Calculated properties

crystal	space group	system	method	remark	result	observed
monoclinic InAlP2	Pm, #6	C substitutional on P (site 1 of 6), on 1 of 12 sublattice sites	vdW-DF3-opt1	-	energy of substitution 2.93 eV	-
monoclinic IrSiTe (100)	P21/c, #14	11.5 Å thick	PBEsol	-	specific surface energy 0.96 J/m²	-
Ti3AuAl2	Cmmm	(010) surface, 17.6 Å film	r2SCAN	-	calculated E_gap 0.00 eV	-
tetragonal Hf4CuS8	I-4m2, #119	neutral S-site vacancy (4-fold site), 26-atom host supercell	r2SCAN	-	N(E) within ~0.4 eV of E_F 0.306 states/eV per atom	-
monoclinic KAuCl4	P21/c, #14	Co substitutional on Au (site 1 of 2), on 1 of 4 sublattice sites	DSH	doubtful	calculated width of the largest electronic gap close to E_F 3.290 eV	-
α-SnS	Pnma, #62	-	r²SCAN+rVV10	-	effective mass of electrons 0.24 m_0	electron mass = 0.45 m_e (orthorhombic, density-of-states)
2H-WSe2	P63/mmc	-	LDA	-	calculated width of the largest electronic gap close to E_F 0.938 eV; calculated energy gap between occupied and unoccupied states 0.938 eV	band gap = 1.3 eV (2H, time-resolved ARPES)
tetragonal NbPd2 (100)	I4/mmm, #139	10.0 Å thick	LDA	-	work function φ 4.70 eV	-
corundum-type Ti2O3	-	Pd substitutional on Ti, on 1 of 16 sublattice sites	r2SCAN	-	energy of substitution 4.89 eV	-
rhombohedral CaPd4Ga2Al	R-3m, #166	neutral Pd-site vacancy (14-fold site), 32-atom host supercell	r²SCAN-L	-	N(E) within ~0.4 eV of E_F 0.372 states/eV per atom	-
tetragonal MgY2ScC	P4/mmm, #123	-	HLE17	-	N(E) within ~0.4 eV of E_F 0.923 states/eV per atom	-
FeCuO	P4/nmm	-	rVV10	not the ground state	B_0 97 GPa	-
WRu2Zn	P4/mmm	(110) surface, 4.3 Å film	PBEsol+DMFT	-	largest long-lived d-shell local moment in the paramagnetic state 0.150 μB; largest instantaneous d-shell moment m_inst 1.520 μB; ratio of the quasiparticle effective mass to the band mass 1.148	-
tetragonal Ni5InTe	P4/mmm, #123	neutral Te-site vacancy, 28-atom host supercell	r²SCAN+SOC	-	N(E) within ~0.4 eV of E_F 0.885 states/eV per atom	-
trigonal Ca3Mg2Cu2As4	P-3m1, #164	Bi substitutional on Ca (9-fold site), on 1 of 9 sublattice sites	PET-OMat-S (machine-learned potential)	-	energy of substitution 3.20 eV	-
CrSeBr	Pmmn	sheet, 1 layer	r²SCAN+rVV10	-	IP 6.33 eV	-